First-principles data

Calculations on Al2 As4 B4 P1 Sb1 (No. 8) with HSE06 yield a unit-cell edge length a of 6.297 Å, a b lattice parameter of 10.86 Å, a lattice parameter c of 6.293 Å, a crystal density of 4.542 g cm⁻³, a nearest-neighbor distance averaged over all atoms of 2.121 Å and a β angle of the conventional unit cell of 110.9 °.
Calculations on Co1 P1 W4 (No. 124) with r2SCAN yield an E_form of -0.1 eV/atom.
With r2SCAN+D3(BJ), we obtain for C12H12Cl4AuN2 (No. 2) (at 1.5 GPa) a D(E) averaged from about 0.4 eV below to about 0.4 eV above EF of 0.108 states/eV per atom.
With WC, we obtain for Bi1 Nb1 O6 Pb2 (No. 12) a mean atomic volume of 15 Å^3/atom.
Calculations on B2 Fe1 (No. 191) (at the lattice parameters of TaB2) with PBEsol yield a net spin moment of 1.0 μB per atom.
With M05-2X, we obtain for Cr1 F4 Sr1 (No. 140) (ferromagnetic) a net spin moment of 0.7 μB per atom.
Calculations on Al1 La1 O1 (No. 129) (+2% biaxial strain in (001), no Poisson relaxation) with OFR2 yield a D(E) averaged from about 0.2 eV below to about 0.2 eV above EF of 0.535 states/eV per atom, a total energy per atom referenced to zero strain of 6.052 meV/atom and an average in-plane stress (tensile positive) of 2.528 GPa.
With r2SCAN, we obtain for Al1 Fe6 Si1 (No. 166) a unit-cell edge length a of 4.040 Å, a lattice parameter c of 19.65 Å, a crystal density of 6.999 g cm⁻³ and a nearest-neighbor distance averaged over all atoms of 2.428 Å.
Calculations on Ag2AuCu5 (Amm2) (at 15 GPa) with PBEsol yield a spectral reflectance at 589 nm of 72.07 %, a 589 nm extinction coefficient of 3.364 and a 193 nm extinction coefficient of 1.466.
Calculations on Ag1 Co6 (No. 12) with EAM (force field) yield a mean atomic volume of 12 Å^3/atom.
Calculations on Ga1 Pt2 Si1 Zn4 (No. 187) with r2SCAN yield a mean atomic volume of 15 Å^3/atom.
With GW (G0W0 from r2SCAN), we obtain for As2 Cs1 Mg3 P1 Zn1 (No. 25) (-1% biaxial strain parallel to (010)) a computed lowest direct band-gap energy E_dir of 1.898 eV and a median optical transition energy of 5.032 eV.
With SG4, we obtain for Se6 Sn2 Zr1 (No. 164) a computed lowest direct band-gap energy E_dir of 0.870 eV.
Calculations on HfPtGe (Pnma) with optB88-vdW yield a computed electronic band gap of 0.0 eV.
With r2SCAN, we obtain for Cu2 Fe2 Ni2 Pt1 (No. 12) a net spin moment of 1.1 μB per atom.
Calculations on C4H3Cl2NS (No. 14) (at 6 GPa) with r2SCAN+D3(BJ) yield a frequency of the lowest Γ-point optical mode (negative values denote imaginary frequencies) of 28.78 cm-1.
With MACE-MPA-0 (machine-learned potential), we obtain for Al3 As7 Ga4 (No. 146) an E_form of -0.4 eV/atom.
Calculations on Cs1 Na2 O1 Se3 Ta1 (No. 8) (at 1 GPa) with PET-OMat-S (machine-learned potential) yield a mean atomic volume of 29 Å^3/atom.
Calculations on CP2OSe2 (P212121) with HSE06+D3(BJ) yield a photon energy at which the absorption coefficient reaches 10 μm⁻¹ of 1.862 eV, a spectral reflectance at 589 nm of 38.74 %, a n(589 nm) of 3.406, a 589 nm extinction coefficient of 1.681, a n(193 nm) of 1.722 and a 193 nm extinction coefficient of 0.953.
With r2SCAN, we obtain for Pd1 Pt1 Si1 (No. 62) a D(E) averaged from about 0.4 eV below to about 0.4 eV above EF of 0.174 states/eV per atom.
Experimentally, Ba1 O3 Ru1 (R-3m) has a volume of 13.78 Å³/atom (diffraction). With SCAN+rVV10, we obtain for Ba1 O3 Ru1 (No. 11) a mean atomic volume of 14 Å^3/atom.
With rVV10, we obtain for Br1 I3 Mg4 Se2 (No. 8) a hole eff. mass (directional harmonic avg.) of 0.555 m₀, an arithmetic mean of the Voigt and Reuss shear moduli of 14.19 GPa, an isotropic Young's modulus in the Voigt–Reuss–Hill (VRH) scheme of 36.20 GPa and a Hill-averaged Poisson ratio of 0.275.
With HSE06+D3(BJ), we obtain for C4H6 (C2/m) an electron band mass of 0.66 m₀.
Calculations on Ga5 Ni2 Ru1 Ti2 (No. 123) with PET-OMat-S (machine-learned potential) yield an arithmetic mean of the Voigt and Reuss shear moduli of 59.97 GPa, an isotropic Young's modulus in the Voigt–Reuss–Hill (VRH) scheme of 156.7 GPa, an elastic tensor component C11 of 192.2 GPa, an elastic tensor component C12 of 99.45 GPa, an elastic tensor component C13 of 111.9 GPa and an elastic tensor component C33 of 181.6 GPa.